Calculated properties

With DFT (PBEsol), we obtain for ScPd2Pb (space group Fm-3m) a reflectance at 589 nm of 43.22 %, a refractive index at 589 nm of 2.163, an imaginary part of the refractive index at 589 nm of 2.288, a refractive index at 193 nm of 1.271 and an imaginary part of the refractive index at 193 nm of 2.386.
With HSE06 hybrid DFT, we obtain for LiNbO3-type MgTiO3 (space group R3c) (+1% biaxial strain in the (0001) plane) (remark: doubtful) a m$_e$* of 1.73 m0.
Calculations on palmierite-type Mo$_2$PbK$_2$O$_8$ with AM05 (remark: doubtful) yield a m$_e$* of 1.45 m0.
Calculations on CeIrAl4Si2 (space group P4/mmm) with DFT-LDA (remark: doubtful: the average over energy may be far from the value at the Fermi level itself, and can even change the other way) yield an electronic density of states near the Fermi level (within about 0.2 eV) of 1.077 states/eV per atom.
With HSE06+D3(BJ), we obtain for C$_{12}$H$_4$N$_4$S$_3$ (space group Pna2$_1$) (at 4.5 GPa) a calculated minimum direct band gap of 1.728 eV.
With r2SCAN meta-GGA, we obtain for Al$_2$YLaO$_6$ (space group Pmma) (Pmma order with 33% unlike pairs) a volume per atom of 10.5 Å³/atom.
With MACE-MPA-0 (machine-learned potential), we obtain for Sc$_4$O (space group Cmce) a volume per atom of 19.4 Å³/atom.
Calculations on C$_6$H$_{12}$Cl$_2$HgN$_4$S$_3$ (space group P$\bar{1}$) with SevenNet-0+D3(BJ) (machine-learned potential) yield a formation energy per atom of -0.25 eV/atom.
Calculations on orthorhombic NiBiO$_3$ (space group Pnma) with r2SCAN meta-GGA (remark: doubtful: a missing or small moment may come from starting with too little spin, or none) yield a volume per atom of 11.1 Å³/atom.
Calculations on Sr2CaPBi (space group P4/mmm) (at 1.5 GPa) with DFT-LDA yield a volume per atom of 32.4 Å³/atom.
With HSE06 hybrid DFT, we obtain for ordered Rb$_{0.5}$K$_{0.5}$NbO$_3$ (space group Amm2) a calculated band gap E$_g$ of 3.77 eV.
Measurements on unstrained GeSe2 (P21/c) find a band gap of 2.74 eV (at an unstated temperature). With HSE06 hybrid DFT, we obtain for GeSe$_2$ (space group Fdd2) (+3.6% shear strain between [100] and [010]) a calculated minimum direct band gap of 2.571 eV.